First-principles data

Q: What does r2SCAN give for MgLaPtAu (R3m)?
A: The formation energy per atom is -0.9 eV per atom.

When unstrained GaSe0.5S0.5 (alloy, layered hexagonal, P63/mmc) is measured, the highest zone-centre phonon is 340 cm⁻¹ (Raman spectroscopy).
Task: estimate the r2SCAN+D3(BJ) result for Ga2SeS (P3m1) (+0.5% uniaxial strain along [1-100]) (remark: without LO-TO splitting).
Answer: ω_max(Γ) 342 cm^-1

Task: estimate the HSE12s result for B2 AlRu (Pm-3m).
Answer: near-Fermi-level density of states (DOS, window half-width ≈ 0.4 eV) 0.597 states/eV per atom

Q: What does r2SCAN+SOC give for Sn2F3Cl (Cmcm)?
A: The hole conductivity effective mass (directional harmonic mean) is 1.008 m_0.

Experimentally, InAs (F-43m) has a density of 5.7 g/cm³.
Task: estimate the r2SCAN result for indium arsenide (InAs) (Cmc2_1).
Answer: cell length a 4.314 angstrom, b-axis length 7.461 angstrom, lattice constant c 7.083 angstrom, D_calc 5.528 g/cm3, average nearest-neighbor distance 2.643 angstrom and average bond length from As to its 4 closest atoms 2.645 angstrom

Task: estimate the HISS+SOC result for NaHClBr (Cm) (+1.5% biaxial strain in the (100) plane).
Answer: calculated minimum direct band gap 6.264 eV

Q: What does PBEsol give for TiNi6In (P4/mmm)?
A: The near-Fermi-level density of states (DOS, window half-width ≈ 0.2 eV) is 0.828 states/eV per atom, the polycrystalline shear modulus in the Voigt-Reuss-Hill approximation is 85.73 GPa, the isotropic Young's modulus in the Voigt–Reuss–Hill (VRH) scheme is 224.5 GPa, the elastic stiffness constant C11 is 264.9 GPa, the elastic stiffness constant C12 is 163.4 GPa and the elastic stiffness constant C13 is 162.3 GPa.

Task: estimate the SevenNet-0 (machine-learned potential) result for Ti2PtAl3 (R-3m).
Answer: volume 16 Å3/atom